Task: estimate the DFT (r2SCAN) result for Al1 Be1 Ga1 Ge1 N4 (Pc).
Answer: formation energy -0.94 eV per atom

Q: What does hybrid DFT (HSE06) give for Al7 As16 Ga8 Sb1 (I4̄2m)?
A: The formation energy is -0.43 eV per atom.

Task: estimate the DFT (r2SCAN) result for Cu4 V5 (Fmmm).
Answer: formation energy 0.02 eV per atom

Task: estimate the DFT (r2SCAN) result for Al3 Ir1 Zr2 (R3̄m).
Answer: formation energy -0.83 eV per atom

Task: estimate the r²SCAN+rVV10 result for Bi1 O7 Sr4 (P2₁).
Answer: formation energy -2.41 eV per atom

Q: What does r²SCANh give for Ge24PN31 (R3m)?
A: The formation energy is 0.01 eV per atom.

Task: estimate the DFT (r2SCAN) result for Al5 Ca6 Hf17 Sr2 Te12 Y4 (I4/mmm).
Answer: formation energy -1.01 eV per atom

Task: estimate the DFT (r2SCAN) result for Al1 Be3 N3 (P3̄1m).
Answer: formation energy -1.15 eV per atom

Task: estimate the DFT (r2SCAN) result for Zr7TiNi7As8H (Pm).
Answer: formation energy -0.92 eV per atom

Q: What does DFT (r2SCAN) give for Lu1 O2 Sc1 (R3̄m)?
A: The formation energy is -3.14 eV per atom.

Task: estimate the HSEsol result for Hf2 N2 Te1 (Immm).
Answer: formation energy -1.62 eV per atom

Task: estimate the DFT (r2SCAN) result for Al2 Mg3 O6 (R3̄m).
Answer: formation energy -3.04 eV per atom

Q: What does r²SCAN+rVV10 give for NiAs-type BaO (P63/mmc)?
A: The formation energy is -2.71 eV per atom.
When BaO (Fm-3m) is measured, the formation enthalpy is -548 kJ/mol (quoted experimental value).

Q: What does DFT (r2SCAN) give for Al7 In5 N7 (P3m1)?
A: The formation energy is -1.17 eV per atom.

Task: estimate the HSEsol result for In32As2Te15S31 (Cm) (no spin).
Answer: formation energy -0.54 eV per atom

Task: estimate the DFT (r2SCAN) result for Ru8 Sn5 Ta3 (Cmmm).
Answer: formation energy -0.27 eV per atom